Simulation summary

Formula  Symmetry  System  Functional  Result  experiment
thorium monoselenide  I4_1md  -  r2SCAN+rVV10  bulk modulus 96 GPa  ThSe (Fm-3m): bulk modulus 125 GPa (high-pressure X-ray diffraction)
CuBe3AlO5  R3m  -  r²SCAN  computed least direct gap 2.72 eV  -
NaBiTeS  R3m  (10-14) facet  r2SCAN+rVV10  surface energy 0.37 J/m²  -
ZnBeTe2  P-4m2  -  HSE06  net magnetic moment 0.00 μB per atom  -
TlSbO2  C2/c  -  r²SCAN  formation energy -1.19 eV per atom  -
K3CaY3Sc6Ni6Bi8Se3  P3m1  -  r2SCAN+rVV10  mean surface energy of the equilibrium shape 0.47 J/m²; share of the equilibrium shape on its main form of face 70 %; flatness of the equilibrium shape 4.2; elongation of the equilibrium shape 1; sphericity of the equilibrium shape 0.65; formation energy of a 5 nm particle -0.832 eV per atom  -
gallium nitride  P4/nmm  -  G0W0@r2SCAN (with r2SCAN's spin-orbit coupling added)  computed least direct gap by G0W0 with spin-orbit coupling 2.54 eV; computed excess of the least direct gap over the band gap by G0W0 with spin-orbit coupling 0.30 eV  -
SrCa2GeI2  C2/m  -  HSE06  computed band gap 1.14 eV  -